DFT results

Calculations on ordered Mg₀.₅Zn₀.₅Se (space group No. 115) (+2.25% biaxial strain parallel to (001), zero out-of-plane strain) with DD-RSH-CAM yield a calculated Eg (direct) of 3.166 eV.

Calculations on indium(III) phosphide (InP) ((110)-plane biaxial strain: +2%) with GGA-PBEsol yield a V/N of 26.1 A^3/atom. In the lab, unstrained InP (F-43m) shows a volume of 25.41 Å³/atom (diffraction).

Calculations on ZrZn2Ge (space group I4/mmm) with r2SCAN+rVV10 yield a V/N of 17.1 A^3/atom.

With r2SCAN+D4, we obtain for CaAl2C2 (space group P-3m1) a V/N of 12.9 A^3/atom.

With HSE, we obtain for CdInAsS (space group No. 160) (+1.5% uniaxial deformation along [0001]) a V/N of 27.3 A^3/atom.

With GGA-PBEsol, we obtain for Li₈Po₃Te (space group No. 221) an average electron effective mass of 0.34 m₀.

Calculations on Ti₂MoVN₄ (space group No. 156) (fixed Cr₂MoVN₄ cell) with HSE yield an average DOS within approximately ±0.2 eV of the Fermi level of 0.432 states/eV per atom.

With r2SCAN+D3(BJ), we obtain for CsAgOsO₄ (space group No. 82) a V/N of 22.3 A^3/atom.